Simulation summary

## Sc2O3 in P63/mmc
DFT-r2SCAN results
elastic modulus C33: 254.3 GPa
elastic modulus C44: 82.92 GPa
Poisson's ratio from the Hill-averaged bulk and shear moduli: 0.317
longitudinal wave velocity of the polycrystalline aggregate: 8.584 km s⁻¹
vt (polycrystal): 4.440 km s⁻¹
Debye temperature from elastic constants: 640.0 K
expt.: Sc2O3 (Ia-3): Poisson's ratio 0.288 (polycrystal, 99.8% dense, ultrasonic pulse-echo), longitudinal speed of sound 8.8 km/s (at room temperature, by ultrasonic pulse-echo, on a polycrystal), transverse speed of sound 4.8 km/s (at room temperature, by ultrasonic pulse-echo, on a polycrystal)

## In4NP2Sb in P3m1
DFT (LDA) results
N(E) within ~0.2 eV of EF: 0.137 states/eV per atom

## Y2RuZnC in P4/mmm
r²SCAN+rVV10+SOC results
remark: doubtful: it includes the strain energy of another functional's geometry
ΔEf: -0.49 eV per atom

## AlGeS3 in P-31m
rev-vdW-DF2 results
remark: without LO-TO splitting
highest-frequency Γ mode without LO–TO splitting: 396 cm⁻¹

## Ta3Ru in P4/mmm, (001) in-plane biaxial strain of +0.75%
optPBE-vdW results
N(E) within ~0.2 eV of EF: 0.465 states/eV per atom
mean magnitude of the group velocity on the Fermi surface: 5.259 10⁵ m/s
strain-induced change in total energy: 2.246 meV/atom
average in-plane stress (σxx + σyy)/2 (tensile > 0): 2.691 GPa

## H4CuO2Cl2 in Pmna, under 7.5 GPa pressure
HSE06+D3(BJ) results
maximum atom-resolved spin moment: 0.735 Bohr magnetons

## HfIrSi5 in P4/mmm
PET-MAD-S 1.6 (machine-learned potential) results
ΔEf: 0.00 eV per atom

## Nb3In in P63/mmc
MACE-MPA-0 (machine-learned potential) results
ΔEf: 0.06 eV per atom